Calculated properties

formula; space group; system; experimental value; functional; remark; result
trigonal S₆SnTiZr; No. 156; +1% uniaxial strain along [11-20]; -; rVV10; -; uniaxial stress (tension positive) 1.141 GPa
orthorhombic Al₂B₂InN₅; No. 44; -; -; DFT-LDA; -; average volume per atom 9.0 Å3/atom
VInSbF6; P3; -; -; DFT-LDA; doubtful; hole eff. mass (directional harmonic avg.) 5.947 m₀
BaPdZn2Si; I4mm; -; -; GGA-PBEsol; -; frequency of the lowest Γ-point optical mode (negative values denote imaginary frequencies) 76.71 1/cm
orthorhombic MgO₃Si; No. 72; -; MgO3Si (Pbca): volume = 10.42 Å³/atom (diffraction); GGA-PBEsol; -; average volume per atom 14.1 Å3/atom
trigonal IrRbS₂; No. 164; -; -; PET-MAD-S 1.6 (machine-learned potential); -; "elastic modulus C44 31.05 GPa; VRH Poisson's ratio 0.276; longitudinal sound speed in the polycrystalline material 4.247 km/s; transverse acoustic velocity v_T in polycrystalline form 2.364 km/s; elastic-constant Debye temperature T_D 282.3 K"
YZnIn2; C2/m; -; -; HSE; -; calculated E_g 0.00 eV
rhombohedral CPd₂V₂; No. 166; -; -; PET-OMat-S (machine-learned potential); -; formation enthalpy -0.44 eV atom⁻¹